[LDA] PtS2 [P-3m1]: lowest zone-centre optic mode frequency (negative when imaginary) = 294.3 cm⁻¹
[PBE] KScO2 [R-3m]: lowest zone-centre optic mode frequency (negative when imaginary) = 119.4 cm⁻¹
[PBEsol] RbNiCl3 [P63/mmc]: lowest zone-centre optic mode frequency (negative when imaginary) = 42.26 cm⁻¹
[PBE] Ba4MgZr5O15 [Cmmm, orthorhombic]: lowest zone-centre optic mode frequency (negative when imaginary) = -212.3 cm⁻¹
[SevenNet-l3i5 (machine-learned potential)] CrCl3, 2D sheet, -1.5% biaxial strain in its plane: lowest zone-centre optic mode frequency (negative when imaginary) = 111.6 cm⁻¹
[CHGNet 0.3.0 (machine-learned potential)] ordered Cd0.5Zn0.5Te [P-4m2, tetragonal]: lowest zone-centre optic mode frequency (negative when imaginary) = 25.25 cm⁻¹
[GFN1-xTB (tight binding)] ordered Ga0.75Al0.25P0.125As0.875 [P3m1, trigonal]: lowest zone-centre optic mode frequency (negative when imaginary) = 25.28 cm⁻¹
[MACE-MPA-0 (machine-learned potential)] Pb2SnZrO6 [Fm-3m, cubic]: lowest zone-centre optic mode frequency (negative when imaginary) = -166.4 cm⁻¹
[PBEsol] GaY2N3 [P3m1, trigonal]: lowest zone-centre optic mode frequency (negative when imaginary) = 48.06 cm⁻¹, average high-frequency dielectric constant = 7.438
[MACE-MPA-0 (machine-learned potential)] SrCaTi2O6 [I-42m], +4.5% shear strain between [100] and [001]: lowest zone-centre optic mode frequency (negative when imaginary) = -53.60 cm⁻¹
[r2SCAN+rVV10] WMo3O12 [Pm], +1.2% biaxial strain in the (001) plane: lowest zone-centre optic mode frequency (negative when imaginary) = 49.74 cm⁻¹
[PBE] ordered InSe0.5S0.5, 2D sheet, +2.4% biaxial strain in its plane: lowest zone-centre optic mode frequency (negative when imaginary) = 39.63 cm⁻¹
[PBE] Cs2AgScCl6 [Fm-3m]: lowest zone-centre optic mode frequency (negative when imaginary) = 35.09 cm⁻¹
[PBEsol] YAgZnP2 [P3m1, trigonal]: lowest zone-centre optic mode frequency (negative when imaginary) = 81.05 cm⁻¹
[LDA] KLiPdBr4 [Pmmm, orthorhombic]: lowest zone-centre optic mode frequency (negative when imaginary) = 29.09 cm⁻¹
[PET-OMAD-S (machine-learned potential)] GaAlO3 [R32, rhombohedral], at 5 GPa: lowest zone-centre optic mode frequency (negative when imaginary) = 196.9 cm⁻¹
[PBE+D3(BJ)] TeSe [P3221], -1.6% biaxial strain in the (0001) plane: lowest zone-centre optic mode frequency (negative when imaginary) = 40.52 cm⁻¹
[MACE-MPA-0+D3(BJ) (machine-learned potential)] Ga3AsSb2 [I-4m2], +2.4% uniaxial strain along [001], other dimensions held: lowest zone-centre optic mode frequency (negative when imaginary) = 54.88 cm⁻¹
[PBEsol] Sr2GeVO6 [P-3m1, trigonal]: lowest zone-centre optic mode frequency (negative when imaginary) = -67.95 cm⁻¹
[PBEsol] Cu3TaSe4 [P-43m, cubic]: lowest zone-centre optic mode frequency (negative when imaginary) = 70.99 cm⁻¹
[PET-OMat-S (machine-learned potential)] ordered Hf0.5Ti0.5TaSi2 [Pmmm, orthorhombic]: lowest zone-centre optic mode frequency (negative when imaginary) = -37.82 cm⁻¹
[PBEsol] rocksalt CsCl [Fm-3m, cubic], +1% biaxial strain in the (001) plane: lowest zone-centre optic mode frequency (negative when imaginary) = 89.63 cm⁻¹, average high-frequency dielectric constant = 2.476, static refractive index n(0) averaged over directions = 1.573, birefringence n∥ − n⊥ relative to the optic axis = 0.006 [experiment: unstrained CsCl (Pm-3m): electronic permittivity 2.6; unstrained CsCl (rock-salt, Fm-3m): refractive index 1.531 (at 656 nm, high-temperature phase)]
[PET-MAD-S 1.6 (machine-learned potential)] HfNb3N4 [Pmm2]: lowest zone-centre optic mode frequency (negative when imaginary) = 154.6 cm⁻¹
[LDA] AlSiGeNbO8 [I-4m2, tetragonal]: lowest zone-centre optic mode frequency (negative when imaginary) = 111.1 cm⁻¹
[SevenNet-0 (machine-learned potential)] BaPbSn2O6 [P4/mmm, tetragonal]: lowest zone-centre optic mode frequency (negative when imaginary) = -87.40 cm⁻¹
[PET-MAD-S 1.6 (machine-learned potential)] NaAu2 [Fd-3m, cubic]: lowest zone-centre optic mode frequency (negative when imaginary) = 64.03 cm⁻¹
[PBE] trigonal BaSi2 [P-3m1], -4.5% biaxial strain in the (0001) plane, other dimensions held: lowest zone-centre optic mode frequency (negative when imaginary) = 147.3 cm⁻¹
[PBE] ordered Zn0.5Hg0.5Te [R3m, rhombohedral], +2% biaxial strain in the (0001) plane, other dimensions held: lowest zone-centre optic mode frequency (negative when imaginary) = 29.73 cm⁻¹
[MACE-MPA-0 (machine-learned potential)] LiH [P63/mmc]: lowest zone-centre optic mode frequency (negative when imaginary) = 306.9 cm⁻¹
[PBE+D3(BJ)] Janus SnSSe [P3m1]: lowest zone-centre optic mode frequency (negative when imaginary) = 142.3 cm⁻¹
[SevenNet-0 (machine-learned potential)] Sc4LiPb [P-6m2, hexagonal]: lowest zone-centre optic mode frequency (negative when imaginary) = -54.97 cm⁻¹
[MACE-MPA-0 (machine-learned potential)] BaSrZrSnO6 [P42/m, tetragonal]: lowest zone-centre optic mode frequency (negative when imaginary) = -57.94 cm⁻¹